Computed values

With DFT (PBEsol), we obtain for monoclinic LaTaO4(001) surface in P21/c (3.8-Å-thick slab) an ionization energy of 5.94 eV. Calculations on a 2D sheet of 1T-PtSe2 in P-3m1 (2-layer) with r2SCAN+rVV10 yield an ionization energy of 5.07 eV. With DFT-LDA, we obtain for rhombohedral Al5P4As(11-20) surface in R3m (7.8-Å-thick slab) an ionization energy of 5.77 eV. With HSE06@PBE, we obtain for cubic Tl2SnCl6(111) surface in Fm-3m (5.9-Å-thick slab) an ionization energy of 8.22 eV. Calculations on a sheet of BiSbTe3 in P2/m (2 layers) with PBE+D3(BJ) yield an ionization energy of 4.80 eV. With DFT-LDA, we obtain for a 2D sheet of romarchite (SnO) (2-layer) an ionization energy of 4.77 eV. When SnO (P4/nmm) is measured, the ionisation energy is 4.65 eV (film, p-type, measured in air, photoelectron spectroscopy in air). Calculations on tetragonal gamma-LiAlO2(001) surface (9.4-Å-thick slab) with PW91 yield an ionization energy of 6.37 eV. With DFT (PBEsol), we obtain for a sheet of Bi4Sb2Se9 an ionization energy of 5.63 eV. Calculations on monoclinic SiO2(010) surface in Cc (13.2-Å-thick slab) with HSE06@PBE yield an ionization energy of 7.90 eV. Experimentally, SiO2 (amorphous) has an ionisation energy of 9.4 eV. Calculations on rhombohedral MgCdS2(11-20) surface in R3m (4.1-Å-thick slab) with HSE06@PBE yield an ionization energy of 7.11 eV. With PW91, we obtain for rutile TiO2(100) surface (11.5-Å-thick slab) an ionization energy of 7.70 eV. In the lab, TiO2 (P42/mnm) shows an ionisation energy of 8.2 eV ((110) face). Calculations on rhombohedral Ga2Al3As4Sb(11-20) surface in R3m (6.1-Å-thick slab) with DFT (PBEsol) yield an ionization energy of 5.13 eV. With rev-vdW-DF2, we obtain for a sheet of Mo2S3Se in Pm (2 layers) (remark: doubtful) an ionization energy of 5.19 eV. With DFT (PBE), we obtain for a sheet of BN in Fmm2 (4 layers) an ionization energy of 5.70 eV. With SCAN, we obtain for a 2D sheet of trigonal MoSeTe in P3m1 (2-layer) (remark: doubtful) an ionization energy of 5.69 eV. With PBE+D3(BJ), we obtain for rhombohedral Al2PAs(11-20) surface in R3m (7.9-Å-thick slab) an ionization energy of 5.53 eV. Calculations on a 2D sheet of trigonal GeSSe in P3m1 (1L nanosheet) with TPSS (remark: doubtful) yield an ionization energy of 5.98 eV. With DFT (PBEsol), we obtain for the (001) surface of Ga2Al2SiO8 in C2/m (7.5 Å film) an ionization energy of 6.67 eV. With DFT (r2SCAN), we obtain for rhombohedral MnZn4Se5(11-20) surface in R3m (8.2-Å-thick slab) an ionization energy of 5.49 eV. With PBEsol+D3(BJ), we obtain for the (11-20) surface of In5P2AsSb2 in R3m (8.7 Å film) an ionization energy of 4.81 eV. With hybrid DFT (HSE06), we obtain for a 2D sheet of Zr2TeSe3 (remark: doubtful: the step to a band edge, which was taken from another method's bands, may not hold here) an ionization energy of 5.19 eV. Calculations on a 2D sheet of monoclinic WMo2S2Se4 in Cm (1L nanosheet) with HSE06@PBE yield an ionization energy of 5.52 eV. With DFT (PBEsol), we obtain for rutile SnO2(001) surface in P42/mnm (4.8-Å-thick slab) an ionization energy of 6.25 eV. In the lab, SnO2 (rutile, P42/mnm) shows an ionisation energy of 8.5 eV. With PW91, we obtain for delafossite CuRhO2(11-20) surface in R-3m (9.2-Å-thick slab) an ionization energy of 4.44 eV.